First-principles data

A neutral niobium monovacancy in orthorhombic niobium tungsten selenide NbWSe4 in Pmmn, no. 59 (supercell of 24 atoms) was studied in DFT-LDA, where its density of states within about 0.4 eV of the Fermi level equals 0.555 states/eV per atom. Neutral lithium in an interstitial position in monoclinic yttrium scandium nitride YSc5N6 in C2/m, no. 12 (supercell of 24 atoms) was studied in DFT (PBE), where its largest shift of a host atom equals 0.228 Å. the (100) orthorhombic titanium niobium oxide TiNbO4 surface in Cmmm, no. 65 (6.6 Å slab) was studied in DFT (PBEsol), where its work function equals 4.72 eV. Within DFT (PBEsol), orthorhombic Sn3SiO8 in Immm, no. 71 is found to have an electron effective mass of 0.22 electron masses. A neutral hafnium-on-tantalum antisite defect in rhombohedral hafnium tantalum carbide HfTaC2 in R-3m, no. 166 (28-atom supercell, referenced to the pure elements) was studied in DFT (PBE) (remark: doubtful: it includes the strain energy of another functional's geometry), where its formation energy equals -0.53 eV. Within rev-vdW-DF2, a neutral molybdenum-on-tungsten antisite defect in orthorhombic tungsten molybdenum selenide WMoSe4 in Pmmn, no. 59 (supercell of 24 atoms) is found to have a mean outward shift of the defect site's first shell of neighbours of -0.002 Å and a largest shift of a host atom of 0.005 Å. A neutral phosphorus monovacancy (site 2 of 2) in trigonal Ga3P2Sb in P3m1, no. 156 (supercell of 24 atoms) was studied in PBE+D3, where its density of states within about 0.4 eV of the Fermi level equals 0.138 states/eV per atom. Within MACE-MPA-0 (machine-learned potential), the (010) orthorhombic Mo3TiCN surface in Imm2, no. 44 (6.4 Å slab) is found to have a surface energy of 2.05 J/m². Within DFT-LDA, orthorhombic zirconium titanium nitride Zr3Ti5N4 in Amm2, no. 38 is found to have a density of states within about 0.4 eV of the Fermi level of 0.547 states/eV per atom. Within DFT (PBEsol), tetragonal cobalt zirconium silicide Co2ZrSi2 in I4/mmm, no. 139 is found to have a density of states within about 0.2 eV of the Fermi level of 0.516 states/eV per atom. Within HSE06@PBE, monoclinic NbLaO4 is found to have a calculated band gap of 5.59 eV. Measurements on it find a band gap of 4.35 eV (monoclinic fergusonite, powder, UV-vis diffuse reflectance). A neutral O vacancy in Ba2ZrNbO6 in Fm-3m (30-atom cell, from the pure elements) was studied in MACE-MPA-0 (machine-learned potential), where its formation energy equals 6.21 eV. A neutral Pd-on-As antisite in Pd5CdAs in P4/mmm (28-atom cell, from the pure elements) was studied in r2SCAN meta-GGA, where its formation energy equals 3.46 eV. the (111) CaF2-type NiSi2 surface (18.7 Å slab) was studied in optB88-vdW, where its work function equals 4.74 eV. Measurements on NiSi2 (Fm-3m) find a work function of 5.03 eV. Within DFT (PBEsol), the (001) surface of Cu3Al2 in C2/m (8.6 Å film) (remark: doubtful: it includes the strain energy of another functional's geometry) is found to have a surface energy of 1.93 J/m². Within DFT-LDA, a neutral strontium monovacancy in antiferrodistortive TiSrO3 (supercell of 30 atoms) (remark: doubtful) is found to have a net spin moment of the cell of 0.457 μB and a largest spin moment on one atom of 0.039 μB. Within rVV10, I substituting for Te (site 3 of 7) in GeSc2Sb2Te7 in P3m1 (1 in 21) is found to have a lattice constant a of 4.271 Å, a lattice constant c of 24.20 Å, a mean distance from the doped site to its 3 nearest neighbours of 3.062 Å and a change in volume per atom of 0.865 %. Within DFT (PBEsol), the (010) orthorhombic Ni2GeSi surface in Pmn2_1, no. 31 (5.2 Å slab) is found to have a density of states within about 0.2 eV of the Fermi level of 0.631 states/eV per atom. Within r2SCAN meta-GGA, the (11-20) rhombohedral In2CS surface in R3m, no. 160 (11.5 Å slab) is found to have a surface energy of 0.87 J/m². Within DFT (PBEsol), the (010) orthorhombic platinum palladium silicide PtPdSi2 surface in Pmc2_1, no. 26 (12.0 Å slab) is found to have a work function of 4.81 eV. Within SCAN, the (110) zinc blende AlN surface (6.2 Å slab) is found to have an electron affinity of 3.10 eV. When AlN (wurtzite, P63mc) is measured, the electron affinity is 1.9 eV (298 K). Within MS2, the (11-20) trigonal Cd2SeTe surface in P3m1, no. 156 (6.8 Å slab) is found to have an electron affinity of 3.85 eV. triclinic GaIn5As2P4 in P1, no. 1 was studied in AM05, where its calculated band gap equals 0.46 eV. Within HSE06@PBE, a neutral oxygen monovacancy (3-fold site) in orthorhombic SnSiO4 in Cmmm, no. 65 (supercell of 24 atoms) is found to have a calculated widest gap near the Fermi level of 3.195 eV and a calculated gap between filled and empty levels of 3.195 eV. the (010) α-PbO2-type TiO2 surface (11.0 Å slab) was studied in DFT (PBEsol), where its surface energy equals 1.01 J/m². Experimentally, TiO2 (rutile, P42/mnm) has a mean surface energy of 2.2 J/m² (surface enthalpy). Within DFT-LDA, the (100) face of tetragonal MnGaSn intermetallic in P4/nmm, no. 129 (8.1 Å slab) is found to have a surface energy of 1.33 J/m². Within r2SCAN meta-GGA, a neutral zinc monovacancy (site 1 of 2) in rhombohedral magnesium zinc oxide MgZn4O5 in R-3m, no. 166 (supercell of 40 atoms) is found to have a net spin moment of the cell of 2 μB and a largest spin moment on one atom of 0.200 μB. Within MACE-MPA-0 (machine-learned potential), WMo3TeS7 in Pm (remark: doubtful: it includes the strain energy of another functional's geometry) is found to have an energy of mixing from WMo3Te8 and WMo3S8 in the Pm structure of -3.549 meV/atom. Within DFT (PBEsol), a neutral arsenic monovacancy (site 1 of 3) in monoclinic Al5P2As3 in Cm, no. 8 (supercell of 30 atoms) is found to have a calculated widest gap near the Fermi level of 0.640 eV and a calculated gap between filled and empty levels of 0.000 eV. As substituting for Se in Sn2S3Se in Imm2 (1 in 4) was studied in DFT-LDA (remark: doubtful: it includes the strain energy of another functional's geometry), where its substitution energy equals 1.56 eV. Within DFT (PBE), a substitutional antimony impurity at the chromium site in tetragonal strontium chromium oxide SrCrO2 in P4/mmm, no. 123 (substitution level 1/8) is found to have a calculated gap between filled and empty levels of 0.000 eV. Within PBE+D3(BJ), a neutral Se interstitial in Mo2Se3Te in Pmn21 (24-atom cell, from the pure elements) (remark: doubtful: the cells may differ in a second way, such as a distortion that only some of them made, so their differences needn't come from the stated change) is found to have a formation energy of 2.85 eV.